Calculated properties

compound & space group & case & theory & volume per atom [Å³ per atom] & experimental value \\
\hline
monoclinic Fe9Ge & C2/m & +2.4% strain applied along the [001] axis & GGA-PBEsol & 11.3 & - \\
rhombohedral AuSbO2 & R-3m & ε_biax = -2% in the (0001) plane & HSE & 16.8 & - \\
monoclinic La7YO12 & Pm & - & GGA-PBEsol & 15.1 & - \\
orthorhombic YCoMn & Pmma & - & GGA-PBEsol & 16.8 & - \\
orthorhombic LaYMnRh2 & Pmmn & - & r²SCAN & 21.3 & - \\
cubic Fe6GeO8 & Fm-3m & under 6 GPa & r²SCAN & 11.6 & - \\
B2 HfRu & Pm-3m & +1.5% uniaxial strain along [111] & r²SCAN & 16.9 & unstrained HfRu (Pm-3m): volume 16.90 Å³/atom (diffraction) \\
monoclinic NbTe2 & - & - & PET-OMat-S (machine-learned potential) & 27.2 & volume 26.20 Å³/atom (diffraction) \\
tetragonal MnGe2 & I4/mmm & - & PET-OMat-S (machine-learned potential) & 13.9 & - \\
tetragonal Mn2B & I4/mcm & +1.5% strain applied along the [100] axis & PET-OMAD-S (machine-learned potential) & 8.6 & unstrained Mn2B (I4/mcm): volume 9.29 Å³/atom (diffraction) \\
tetragonal Zn2GeSiN4 & I-42m & - & GGA-PBEsol & 10.7 & - \\
monoclinic Ca2N2Br & C2/c & - & GGA-PBEsol & 17.5 & - \\
monoclinic Zn2Hf2GeO8 & C2/m & - & r²SCAN & 11.9 & - \\
tetragonal FeCo2PtN & P4/mmm & under 6 GPa & GGA-PBEsol & 10.4 & - \\
tetragonal CdTaNi2 & P4/mmm & - & AM05 & 14.6 & - \\
monoclinic PtAuAg10 & Cm & -0.8% strain applied along the [010] axis & r²SCAN & 17.1 & - \\
FeSn4 & P4/mcc & +0.5% biaxial strain in the (001) plane & GGA-PBEsol & 22.1 & - \\
CdZn5Ga4 & R-3m & - & r²SCAN & 16.5 & - \\
trigonal CdBAsO5 & P3121 & - & MACE-MPA-0 (machine-learned potential) & 11.7 & - \\
Mn3N & P6322 & - & MACE-MPA-0 (machine-learned potential) & 9.8 & - \\
orthorhombic ZrTa4Mo & Amm2 & ε_biax = +1.5% in the (010) plane & GGA-PBEsol & 18.0 & - \\
Na2BeGeP2 & P3m1 & - & PET-OMAD-S (machine-learned potential) & 19.4 & - \\
trigonal Ti2SiMoC4 & P3m1 & - & MACE-MPA-0 (machine-learned potential) & 12.4 & - \\
cubic HgTe & F-43m & - & TM & 34.8 & volume 34.01 Å³/atom (diffraction) \\